Simulation summary

| Formula | Space group | System | measured | Theory | V/N [A^3/atom] |
|---|---|---|---|---|---|
| monoclinic Cd1 Mn3 O12 V4 | C2/m, No. 12 | - | - | PBE+U | 10.7 |
| rock-salt BaS | Fm-3m | +1.5% biaxial strain in the (001) plane | unstrained BaS (Fm-3m): volume = 32.58 Å³/atom (diffraction) | WC | 32.8 |
| monoclinic C1 N4 Ta4 V1 | Cm, No. 8 | uniaxial strain ε = -1.5% along [001] | - | r²SCAN | 10.5 |
| rhombohedral Ge1 S1 | R3m, No. 160 | - | Ge1 S1 (Pnma): volume = 20.48 Å³/atom (diffraction) | PBEsol | 19.2 |
| Pb3SiS | P3m1 | at 2 GPa | - | PBE | 28.4 |
| monoclinic O4 Si1 Ti1 | P2, No. 3 | - | - | rigid-ion Morse (force field) | 15.5 |
| D022 VPd3 | - | (001) biaxial strain, ε = -2.4% | unstrained VPd3 (I4/mmm): volume = 14.34 Å³/atom (diffraction) | PET-OMat-S (machine-learned potential) | 14.3 |
| LaAgVO4 | P4/nmm | - | - | PBE+U | 14.1 |
| monoclinic Ba1 Cs1 Sb4 | Pm, No. 6 | (100) biaxial strain, ε = -1% | - | PET-OMat-S (machine-learned potential) | 40.9 |
| Li3As | P63/mmc | - | volume = 16.27 Å³/atom (diffraction) | PET-OMAD-S (machine-learned potential) | 15.7 |
| CaCu5-type GdCo5 | - | - | volume = 14.16 Å³/atom (diffraction) | MACE-MPA-0 (machine-learned potential) | 13.9 |
| fergusonite LaNbO4 | C2/c | +1.5% biaxial strain in the (001) plane | unstrained LaNbO4 (C2/c): volume = 13.85 Å³/atom (diffraction) | PBEsol | 13.8 |
| rhombohedral Ba1 Ni2 O8 P2 | R-3, No. 148 | - | volume = 11.91 Å³/atom (diffraction) | PBE+U | 12.3 |
| trigonal Hf1 Pt1 S1 Se3 | P3m1, No. 156 | - | - | PBE+D3(BJ) | 22.0 |
| In3GaN4 | P3m1 | - | - | LAK | 15.1 |
| trigonal Ag5 Cu1 Sn6 | P-3m1, No. 164 | - | - | LDA | 21.0 |
| tetragonal Cu1 O1 | P42/mmc, No. 131 | - | Cu1 O1 (C2/c): volume = 10.13 Å³/atom (diffraction) | CHGNet 0.3.0 (machine-learned potential) | 11.1 |
| monoclinic Cl4 Zr1 | P2/c, No. 13 | - | volume = 27.82 Å³/atom (diffraction) | PBE+D3(BJ) | 27.2 |
| PtPd3Ni2Si3 | Amm2 | +2% uniaxial strain along [100] | - | PBEsol | 13.0 |
| trigonal Al1 As3 Ga1 In1 | P3m1, No. 156 | - | - | r²SCAN | 24.6 |
| CaCu5-type SrCu5 | - | (0001) biaxial strain, ε = +1.5% | unstrained SrCu5 (P6/mmm): volume = 16.21 Å³/atom (diffraction) | PBE | 16.7 |
| CuAuO2 | R-3m | - | - | MACE-MPA-0 (machine-learned potential) | 14.6 |
| FePtPdNi | Pmmm | -1.2% biaxial strain in the (100) plane | - | EAM (force field) | 12.8 |
| tetragonal ordered Sn0.75Ge0.25 | P-4m2, No. 115 | - | - | PW91 | 33.4 |